CoNi<sub>4</sub>Cu<sub>3</sub> (P2/m)
functional: DFT (LDA)
total magnetic moment per atom: 0.4 μ_B/atom

lithium hexafluorohafnate (Li<sub>2</sub>HfF<sub>6</sub>) (P-31m), at 9 GPa
functional: G0W0+BSE
electron–hole binding energy of the lowest direct excitonic state: 3.029 eV
energy of the first bright exciton: 10.07 eV
real part of the complex refractive index at 589 nm with excitonic effects: 1.507

YGaI<sub>2</sub>Cl<sub>2</sub> (P-1), +1% biaxial strain in the (001) plane
functional: DFT-HSE06
calculated E<sub>g</sub>^dir: 2.564 eV

Nb6AgAu3 (Amm2)
functional: DFT-r2SCAN
bulk modulus K: 178 GPa

YSc2AlN4 (Cm)
functional: DFT-PBEsol
calculated band gap: 0.3 eV

yttrium triiodide (YI<sub>3</sub>) (P6<sub>3</sub>/m)
functional: HISS
calculated E<sub>g</sub>^dir: 3.625 eV

FePtCu<sub>2</sub> (I-4m2)
functional: PBEsol+SOC
total magnetic moment per atom: 0.8 μ_B/atom

Zr<sub>2</sub>PdSi<sub>2</sub> (P4/mbm)
functional: DFT-PBEsol
calculated band gap: 0.0 eV

MnPd<sub>8</sub> (I4/mmm), spins alternating (001) planes
functional: DFT-PBEsol
total magnetic moment per atom: 0.0 μ_B/atom

Cu<sub>3</sub>HgTe<sub>4</sub> (P-43m)
functional: DFT-HSE06
N(E) within ~0.2 eV of E<sub>F</sub>: 0.408 states/eV per atom

Cs<sub>2</sub>Sr<sub>2</sub>AsSb (P4mm)
functional: SevenNet-0 (machine-learned potential)
remark: doubtful: it relaxed to a cell whose proportions differ from the given one's by over 8%
elastic stiffness coefficient c<sub>44</sub>: 8.57 GPa
Poisson's ratio (Voigt–Reuss–Hill average): 0.271
speed of sound (longitudinal, polycrystalline): 2.651 km/s
v<sub>t</sub> (polycrystal): 1.486 km/s
Debye temperature from elastic wave velocities: 137.8 K

In<sub>2</sub>GaAlN<sub>4</sub> (Amm2), +0.5% uniaxial strain along [100]
functional: B3PW91
strong-absorption onset (α = 10 μm⁻¹): 3.237 eV
R(589 nm): 18.20 %
index of refraction n for 589 nm light: 2.488
extinction coefficient κ (λ = 589 nm): 0.005
index of refraction n for 193 nm light: 2.618
extinction coefficient κ (λ = 193 nm): 0.749

Ti<sub>2</sub>Nb<sub>2</sub>B<sub>3</sub> (R-3m)
functional: OFR2
formation energy: -0.3 eV atom⁻¹

LuNi2 Laves phase (Fd-3m)
functional: r²SCAN+rVV10
volume: 14 Å3/atom
experiment: volume 14.81 Å³/atom (diffraction)

Pd<sub>3</sub>Sn (P6<sub>3</sub>/mmc)
functional: DFT-r2SCAN
density ρ: 11.30 g/cm3
average nearest-neighbor distance ⟨d<sub>NN</sub>⟩: 2.821 Å
lattice parameter along the a axis: 5.691 Å
lattice parameter c: 4.588 Å
avg. NN distance at the Pd site (12 neighbors): 2.833 Å

NaBaLaBr6 (P3), -0.5% biaxial strain in the (0001) plane
functional: DFT-HSE06
remark: doubtful: the differences between the cells may be largely numerical noise or rounding
electron effective mass m*: 1.25 m_0

PtAl (R-3m)
functional: DFT (LDA)
N(E) within ~0.2 eV of E<sub>F</sub>: 0.265 states/eV per atom
Fermi-surface average of v<sub>F</sub>: 9.846 10⁵ m/s

PtFePdNi (P2/m)
functional: DFT-r2SCAN
Poisson's ratio (Voigt–Reuss–Hill average): 0.316
speed of sound (longitudinal, polycrystalline): 5.005 km/s
v<sub>t</sub> (polycrystal): 2.598 km/s
Debye temperature from elastic wave velocities: 363.5 K

Ga<sub>5</sub>AlN<sub>2</sub>Sb<sub>4</sub> (P3m1)
functional: TASK
N(E) within ~0.4 eV of E<sub>F</sub>: 0.103 states/eV per atom

Ag<sub>2</sub>BaNb<sub>2</sub>O<sub>7</sub> (I4/mmm)
functional: r²SCANh
calculated band gap: 2.4 eV

hexagonal dilithium peroxide, -0.75% uniaxial strain along [1-100]
functional: DD-r²SCANH
calculated E<sub>g</sub>^dir: 6.601 eV
optical transition energy (median): 15.23 eV
experiment: unstrained LiO (P63/mmc): optical gap 3.0 eV (powder, 295 K, UV/Vis diffuse reflectance)

AlB2-type chromium diboride (P6/mmm)
functional: DFT (LDA)
N(E) within ~0.4 eV of E<sub>F</sub>: 0.660 states/eV per atom
largest atomic spin magnetic moment: 1.393 Bohr magnetons
experiment: ordered moment 0.5 μB (for Cr, in a cycloidal order, by neutron scattering, on a very thin sample)

TiCo<sub>2</sub> (I4<sub>1</sub>/amd)
functional: DFT-r2SCAN
remark: doubtful
volume: 12 Å3/atom
experiment: TiCo2 (Fd-3m): volume 12.55 Å³/atom (diffraction)

Ca<sub>2</sub>OPo (P4/nmm)
functional: DFT-PBEsol
elastic stiffness coefficient c<sub>33</sub>: 93.80 GPa
elastic stiffness coefficient c<sub>44</sub>: 17.02 GPa
Poisson's ratio (Voigt–Reuss–Hill average): 0.299